Computed values

| compound | space group | system | method | remark | highest phonon wavenumber at q = 0 (without LO–TO splitting) [cm^-1] | measured |
|---|---|---|---|---|---|---|
| BaSrTi₂O₆ | Amm2 | - | GGA-PBEsol | without LO-TO splitting | 718 | - |
| Li₃YBr₆ | Fm3̄m | - | MACE-MPA-0 (machine-learned potential) | without LO-TO splitting | 219 | - |
| K₅AgTe₃ | P6̄2m | - | SevenNet-l3i5 (machine-learned potential) | without LO-TO splitting | 131 | - |
| GaP | R3̄m | +2% biaxial strain in the (11-20) plane, other dimensions held | r2SCAN+D4 | without LO-TO splitting | 447 | unstrained GaP (zinc blende, F-43m): highest zone-centre phonon 367 cm⁻¹ (Raman spectroscopy) |